Crystal & Space group & Case & Theory & Remark & V/N [Å3/atom] & observed \\
\hline
quicklime & - & - & r2SCAN meta-GGA & - & 13.9 & volume 13.91 Å³/atom (diffraction) \\
Ga$_2$InP$_2$As & I-4m2 & - & r2SCAN meta-GGA & - & 23.0 & - \\
VTaC2 & R-3m & - & PET-MAD-S 1.6 (machine-learned potential) & - & 10.0 & - \\
fcc cobalt & - & - & revPBE & - & 11.2 & volume 11.13 Å³/atom (291 K, diffraction) \\
epsilon-Ag3Sn & Pmmn & -1.6% uniaxial strain along [001] & DFT-LDA & - & 17.5 & unstrained Ag3Sn (Pmmn): volume 18.49 Å³/atom (diffraction) \\
ZnHgCdTe$_3$ & Imm2 & - & PET-OMAD-S (machine-learned potential) & - & 32.2 & - \\
ZrCdAu$_6$Se$_6$ & R3 & - & DFT (PBE) & - & 27.0 & - \\
Na3Fe3PdO8 & R-3m & - & DFT (PBEsol) & not the ground state; doubtful: the cells may be in different spin or electronic states, so their differences needn't come from the stated change & 11.3 & - \\
tungsten carbide & P6$_3$mc & +2.4% biaxial strain in the (0001) plane & MACE-MPA-0 (machine-learned potential) & - & 12.4 & unstrained WC (P-6m2): volume 10.38 Å³/atom (diffraction) \\
Ga$_3$In$_4$As$_3$Sb$_4$ & Cm & - & PET-OMat-S (machine-learned potential) & - & 30.7 & - \\
Pt$_2$SmEuGe$_2$ & Pmmn & - & PBE+U & - & 21.3 & - \\
ordered Ba$_{0.5}$Sr$_{0.5}$H$_2$ & P4/mmm & - & TPSS & - & 18.8 & - \\
ordered In$_{0.5}$Ga$_{0.5}$Se$_{0.25}$Te$_{0.75}$ & Pmm2 & at 4.5 GPa & PET-OMat-S (machine-learned potential) & - & 25.2 & - \\
Cu3Te2 & P4mm & - & DFT (PBEsol) & - & 18.8 & - \\
Si7C & P3m1 & +1.6% uniaxial strain along [11-20] & PET-MAD-S 1.6 (machine-learned potential) & - & 17.8 & - \\
lanthanum zinc titanate & Fm-3m & - & DFT (PBEsol) & - & 12.0 & La2ZnTiO6 (P21/c): volume 12.33 Å³/atom (diffraction) \\
ordered SrZr$_{0.5}$Ti$_{0.5}$O$_3$ & I4/m & -0.75% uniaxial strain along [110] & PET-MAD-S 1.6+D3(BJ) (machine-learned potential) & - & 12.7 & - \\
MgZnO2 & P3m1 & -2% uniaxial strain along [0001] & SevenNet-l3i5 (machine-learned potential) & - & 12.2 & - \\
Pt$_3$Co$_3$Fe$_2$ & P-4m2 & +2.4% uniaxial strain along [001] & MACE-MPA-0 (machine-learned potential) & - & 13.4 & - \\
hafnium orthosilicate & F-43m & +1% biaxial strain in the (111) plane & CHGNet 0.3.0 (machine-learned potential) & - & 23.4 & unstrained HfSiO4 (I41/amd): volume 10.73 Å³/atom (diffraction) \\
Fe2CoNi & Pmmm & - & EAM (force field) & - & 11.4 & - \\
BiLiI$_4$ & Imma & +0.5% biaxial strain in the (001) plane & DFT (PBE) & - & 41.0 & - \\
ordered PbTi$_{0.5}$Hf$_{0.5}$O$_3$ & Pmm2 & -3% biaxial strain in the (001) plane & DFT-LDA & - & 12.9 & - \\
ZnSnO$_2$ & P3m1 & - & MACE-MPA-0+D3(BJ) (machine-learned potential) & - & 14.9 & - \\